DFT results

formula & space group & case & method & remark & result & experiment \\
\hline
Al$_3$B$_4$N$_7$ & R3m, No. 160 & - & r2SCAN & - & formation energy from the elements -1.12 eV/atom & - \\
In$_3$AsSeS & C2, No. 5 & - & PBEsol & - & density 6.451 g/cm³; average distance from each atom to its closest neighbor 2.798 Å; average bond length from S to its 6 closest atoms 2.815 Å; average bond length from Se to its 6 closest atoms 2.881 Å & - \\
BiInSb$_2$Se$_6$ & Cm, No. 8 & - & r²SCAN+D3(BJ) & - & V/N 27.4 Å3/atom & - \\
AlIn$_3$Se$_4$ & Pm$\bar{3}$m, No. 221 & - & SOGGA & doubtful: the cell and its end members may not have kept one structure & energy relative to the composition-weighted average of InSe and AlSe in their Fm$\bar{3}$m forms 35.74 meV atom⁻¹ & - \\
RbScO2 & P4/nmm & - & PBEsol & - & theoretical E$_g$^dir 3.555 eV & - \\
TaAg2Cu3 & P4mm & at 16 GPa & HSE06 & - & theoretical band gap E$_g$ 0.00 eV & - \\
MgIr$_2$In & P4/mmm, No. 123 & - & PET-OMat-S (machine-learned potential) & without LO-TO splitting & highest Γ-point phonon frequency 290 cm⁻¹ & - \\
KTl$_3$F$_4$ & Pm, No. 6 & - & PET-MAD-S 1.6 (machine-learned potential) & - & bulk modulus 22 GPa & - \\
TaPt & P4/nmm & - & PBEsol & - & lowest zone-centre optic mode frequency (negative when imaginary) 114.2 cm⁻¹; phonon-limited in-plane resistivity ρ$_{ab}$ at 300 K 12.51 μΩ·cm; phonon-limited resistivity along the c axis at 300 K 26.41 μΩ·cm; total EPC strength λ 0.380; 300 K electron mean free path 8.771 nm & - \\
Al$_3$BN$_2$P$_2$ & P$\bar{4}$m2, No. 115 & - & PBEsol & without LO-TO splitting & highest Γ-point phonon frequency 718 cm⁻¹ & - \\
NbMo$_4$Si & Amm2, No. 38 & - & r2SCAN & - & theoretical band gap E$_g$ 0.00 eV & - \\
Sc$_3$Pt$_2$Mg & P4/mmm, No. 123 & - & PBEsol & - & V/N 18.8 Å3/atom & - \\
VMoGe4 & C2/m & - & optB88-vdW & doubtful: it includes the strain energy of another functional's geometry & formation energy from the elements -0.05 eV/atom & - \\
Na$_2$HgSiSe$_4$ & I$\bar{4}$2m, No. 121 & - & PET-OMat-S (machine-learned potential) & - & G$_{Hill}$ 10.23 GPa; VRH Young's modulus 26.95 GPa; elastic stiffness c11 30.65 GPa; elastic stiffness c12 23.36 GPa; elastic stiffness c13 10.70 GPa; elastic stiffness c33 77.92 GPa & - \\
HfZr$_2$TiO$_8$ & Cmm2, No. 35 & - & r2SCAN & - & θ$_D$^el 603.5 K & - \\
InAsO$_2$ & R$\bar{3}$m, No. 166 & on the lattice of InScO2 & HSE06 & - & electronic DOS in a window of about ±0.2 eV centered on the Fermi energy 0.141 states/eV per atom & - \\
InTiGa$_2$ & P4/mmm, No. 123 & - & r2SCAN & - & electronic DOS in a window of about ±0.2 eV centered on the Fermi energy 0.576 states/eV per atom; mean magnitude of the group velocity on the Fermi surface 5.501 10⁵ m/s & - \\
HfGe$_2$ & Cmcm, No. 63 & -1.5% biaxial strain in the (010) plane & PBEsol & without LO-TO splitting & highest Γ-point phonon frequency 255 cm⁻¹ & - \\
In$_2$Al$_3$GaAs$_4$P$_2$ & Cm, No. 8 & at 1 GPa & PET-OMat-S+D3(BJ) (machine-learned potential) & without LO-TO splitting & highest Γ-point phonon frequency 395 cm⁻¹ & - \\
TiPdGe & P$\bar{6}$2m, No. 189 & +0.5% uniaxial strain along [11-20] & PET-OMat-S (machine-learned potential) & without LO-TO splitting & highest Γ-point phonon frequency 244 cm⁻¹ & - \\
K$_2$PdCl$_4$ & P4/mmm, No. 123 & - & HSE06 & - & theoretical band gap E$_g$ 3.19 eV & optical gap 1.83 eV (single crystal, 8 K, optical absorption) \\
Fe$_2$Ni & Fd$\bar{3}$m, No. 227 & - & PBEsol & - & formation energy from the elements 0.19 eV/atom & - \\
LaHfTaO$_6$ & P4$_2$nm, No. 102 & - & r²SCAN+D3(BJ)-ATM & - & formation energy from the elements -3.50 eV/atom & - \\
Ag$_6$S$_2$Se & I4/mmm, No. 139 & - & PBEsol & - & V/N 19.5 Å3/atom & - \\